DFT results

| formula | space group | case | functional | remark | average volume per atom [Å^3/atom] | expt. |
|---|---|---|---|---|---|---|
| V₂Se₅ | Cmmm | - | DFT (PBEsol) | - | 24.8 | - |
| zirconium silicate (ZrSiO₄) | I4₁/amd | -1.5% biaxial strain parallel to (100) | PET-OMAD-S+D3(BJ) (machine-learned potential) | - | 10.5 | unstrained ZrSiO4 (I41/amd): volume = 10.97 Å³/atom (diffraction) |
| NaLiSO | P3m1 | - | PET-OMAD-S (machine-learned potential) | - | 16.2 | - |
| InGa₂PBi₂ | I-4m2 | - | MACE-MPA-0 (machine-learned potential) | doubtful: it relaxed to a cell whose proportions differ from the given one's by over 8% | 30.3 | - |
| Cs₄PF | Pmn2₁ | - | DFT (PBEsol) | - | 43.9 | - |
| Mn₂ZrTiO₆ | R3 | - | DFT (PBE) | - | 11.7 | - |
| omega-phase niobium | - | - | GFN1-xTB (tight binding) | - | 19.8 | Nb (Im-3m): volume = 17.98 Å³/atom (diffraction) |
| yttrium tantalate (YTaO₄) | P-4m2 | - | RPBE | - | 11.9 | YTaO4 (P2/c): volume = 12.25 Å³/atom (diffraction) |
| W₆PtAl | Pm-3 | - | r2SCAN meta-GGA | - | 15.3 | - |
| Cr2WMoN4 | P3m1 | +0.8% biaxial strain in the (0001) plane | DFT (PBE) | - | 9.3 | - |
| ordered Ge₀.₅Si₀.₅O₂ | C2 | at 12 GPa | DFT (PBEsol) | - | 11.7 | - |
| PtNi₄Cu₅ | P4/mmm | - | EAM (force field) | doubtful: it relaxed to a cell whose proportions differ from the given one's by over 8% | 11.9 | - |
| Nb₄C₃N | Pm-3m | - | r2SCAN meta-GGA | - | 11.3 | - |
| Sn9Si7 | Pm | - | PET-MAD-S 1.6 (machine-learned potential) | - | 28.2 | - |
| α-zirconium nitride bromide | - | - | r2SCAN+D3(BJ) | - | 21.5 | volume = 21.37 Å³/atom (diffraction) |
| TiSn₃Se₈ | Cmmm | at 1 GPa | DFT (PBEsol) | doubtful: the cells may differ in a second way, such as a distortion that only some of them made, so their differences needn't come from the stated change | 24.3 | - |
| orthorhombic TiNiSi | - | - | DFT (PBEsol) | - | 12.8 | volume = 13.19 Å³/atom (diffraction) |
| YSc₂N₃ | C2/m | +1.5% biaxial strain parallel to (001) | MACE-MPA-0+D3(BJ) (machine-learned potential) | - | 12.6 | - |
| Be₂ZnF₆ | C222 | +0.8% biaxial strain parallel to (001) | PET-OMat-S (machine-learned potential) | - | 15.6 | - |
| InGa₂AlO₆ | Cm | - | SevenNet-l3i5 (machine-learned potential) | - | 11.6 | - |
| Sr₂OsGeO₆ | Fm-3m | - | MACE-MPA-0 (machine-learned potential) | - | 12.2 | - |
| CdSnHg₂Se₄ | Pmmm | - | DFT (PBEsol) | - | 23.5 | - |
| paraelectric lithium tantalate | - | at 4 GPa | DFT (PBE) | - | 10.6 | LiTaO3 (R3c) at ambient pressure: volume = 10.57 Å³/atom (293 K, diffraction) |
| sodium niobate (NaNbO₃) | R3m | - | DFT (PBE) | - | 12.8 | NaNbO3 (Pbcm): volume = 11.88 Å³/atom (diffraction) |
| CdBrI | P3m1 | - | optB88-vdW | - | 33.3 | - |
| In₄Ga₃Sb₇ | R3m | R3m chemical order, 29% hetero-pairs | DFT (PBEsol) | - | 32.0 | - |
| In4CN3 | Pm-3m | - | PET-MAD-S 1.6 (machine-learned potential) | - | 12.9 | - |
| wurtzite GaAs | P63mc | - | Tersoff (force field) | - | 22.6 | GaAs (F-43m): volume = 22.59 Å³/atom (diffraction) |
| LaPd2As2 | I4/mmm | - | r2SCAN meta-GGA | - | 19.6 | - |
| Cd₅ZnTe₆ | C2/m | - | r2SCAN meta-GGA | - | 28.6 | - |
| Co₇Pd₃ | P3m1 | +0.5% [1-100] uniaxial strain | MEAM (force field) | - | 12.4 | - |
| ordered Ga₀.₆₂₅Al₀.₃₇₅N | P3m1 | +1% [1-100] uniaxial strain | DFT (PBEsol) | - | 11.1 | - |